Calculated properties

r2SCAN predicts that silver aluminum selenide (AgAlSe$_2$) (space group P$\bar{4}$m2, no. 115) has a theoretical bandgap of 1.30 eV. When AgAlSe2 (I-42d) is measured, the band gap is 2.7 eV (powder, diffuse reflectance).